Computed values

Calculations on an iridium dopant on a cobalt site in UCoGa<sub>5</sub> (P4/mmm) (substituted fraction x = 1/4) with r²SCAN yield a mean density of states in a window of roughly ±0.4 eV centred on E<sub>F</sub> of 0.745 states/eV per atom.

With LDA, we obtain for the (110) surface of RuPdGa<sub>2</sub> (Fm-3m) (6.4 Å slab) (remark: doubtful) a mean density of states in a window of roughly ±0.2 eV centred on E<sub>F</sub> of 0.576 states/eV per atom.

With GGA-PBEsol, we obtain for Ag substituting for Rh (next to 12 Rh) in Ru7Rh5 (P-6m2) (20% Ag) a lattice parameter a of 2.697 angstrom, a unit cell dimension c of 25.97 angstrom, an average distance from the dopant site to its 12 nearest neighbors of 2.772 angstrom and a ΔV<sub>atom</sub>/V<sub>atom</sub> of 1.785 %.

Calculations on Zn<sub>2</sub>Cd<sub>4</sub>S<sub>5</sub>Se (P1) with r2SCAN+D3(BJ)-ATM yield an E<sub>f</sub> of -0.88 eV/atom.

Calculations on BaAu<sub>2</sub>InSn (I-4m2) with r²SCAN yield a lattice parameter a of 4.681 angstrom, a unit cell dimension c of 12.00 angstrom, a crystal density of 9.659 g/cc, a mean nearest-neighbour distance of 2.975 angstrom and a separation of the closest pair of atoms of 2.806 angstrom.

With r²SCAN, we obtain for neutral antisite gallium on the aluminum sublattice (next to 2 Al and 10 Ga) in ordered Ga<sub>0.7</sub>Al<sub>0.3</sub> (P-1) (calculated in a cell of 30 atoms) (remark: doubtful) a mean density of states in a window of roughly ±0.4 eV centred on E<sub>F</sub> of 0.330 states/eV per atom.

With r²SCAN, we obtain for Ni<sub>8</sub>SnAs<sub>2</sub> (P-1) a lattice parameter a of 4.465 angstrom, a lattice parameter b of 5.036 angstrom, a unit cell dimension c of 6.770 angstrom, a crystal density of 9.147 g/cc, a mean nearest-neighbour distance of 2.329 angstrom and a separation of the closest pair of atoms of 2.267 angstrom.

With r²SCAN, we obtain for TaPt2 (Immm) a mean atomic volume of 15.8 Å³ per atom. As measured, TaPt2 (Cmcm) has a volume of 15.90 Å³/atom (diffraction).

With PBEsol+DMFT, we obtain for the (110) surface of RuWO5 (Pmma) (4.0 Å film) a largest paramagnetic-state d-shell local moment at long times of 0.601 Bohr magnetons, a maximum equal-time d-shell moment of 1.770 Bohr magnetons and a mass enhancement factor of 1.413.

With r²SCAN, we obtain for the (110) surface of Fe<sub>8</sub>Ni (I4/mmm) (11.9 Å slab) a mean density of states in a window of roughly ±0.2 eV centred on E<sub>F</sub> of 0.634 states/eV per atom, a near-E<sub>F</sub> spin polarization of -63.86 % and a highest spin magnetic moment among all atomic sites of 3.065 Bohr magnetons.

With PBEsol+DMFT, we obtain for the (101) surface of NbCrN (P4/nmm) (5.5 Å slab) a theoretical band gap of 0.00 eV.

Calculations on a neutral magnesium vacancy (next to 3 Ga, 1 Mg and 12 Zn) in Mg<sub>3</sub>Zn<sub>8</sub>Ga (Cm) (calculated in a cell of 36 atoms) with HSE yield a mean density of states in a window of roughly ±0.4 eV centred on E<sub>F</sub> of 0.249 states/eV per atom.

Calculations on Au<sub>4</sub>Cu<sub>3</sub>In (Fmmm) with r²SCAN yield a crystal density of 14.39 g/cc, a mean nearest-neighbour distance of 2.707 angstrom and a mean interatomic distance between indium and its 12 nearest neighbouring atoms of 2.887 angstrom.

Calculations on F substituting for C (6-fold site) in Nb2VCN2 (P3m1) (1 in 8) with GAM yield a mean density of states in a window of roughly ±0.4 eV centred on E<sub>F</sub> of 0.431 states/eV per atom.

Calculations on a (001) film of Ni5GeAs2 (about 11 Å thick (on the ordered crystal's own axes), with P for the outermost As) with HSE12s+SOC yield a theoretical band gap of 0.00 eV.

With HSE, we obtain for the (110) surface of HfZr<sub>4</sub>Zn (P4/mmm) (6.6 Å slab) (remark: doubtful: it includes the strain energy of another functional's geometry) a surface energy per unit area of 1.60 J m-2.

Calculations on a tellurium dopant on a sulfur site in SnS (tin monosulfide) (P2<sub>1</sub>/m) (substituted fraction x = 1/16) with HSE (remark: doubtful: it includes the strain energy of another functional's geometry) yield a substitution energy E<sub>sub</sub> of 0.59 eV.

Calculations on Sc<sub>8</sub>Ru<sub>6</sub>CoRh (Cmmm) with r²SCAN yield a mean atomic volume of 16.2 Å³ per atom.

With HSE, we obtain for the (001) surface of BaTiO3 (P21/m) (12.6 Å film) a valence band maximum below the vacuum level of 6.13 eV.

With GGA-PBEsol, we obtain for Au2Zn3 (P-3m1) a theoretical band gap of 0.00 eV.

With PBEsol+D3, we obtain for ordered Mg<sub>0.2</sub>Hg<sub>0.4</sub>Zn<sub>0.4</sub>Te (I-4m2) a conduction-band effective mass of 0.05 m_e.

With GGA-PBEsol, we obtain for Sc substituting for Nb in Nb3Au (Pm-3n) (1 in 24) a mean density of states in a window of roughly ±0.4 eV centred on E<sub>F</sub> of 1.109 states/eV per atom.

Calculations on a neutral iron vacancy (next to 4 Fe, 6 Ni and 2 Pd) in Fe<sub>6</sub>PdNi<sub>5</sub> (Cmmm) (calculated in a cell of 36 atoms) with GAM (remark: doubtful) yield a total magnetic moment per cell of 60.51 Bohr magnetons.

Calculations on the (010) surface of AgZnGaS<sub>3</sub> (Cm) (5.7 Å slab) with r²SCAN yield a valence band maximum below the vacuum level of 6.12 eV.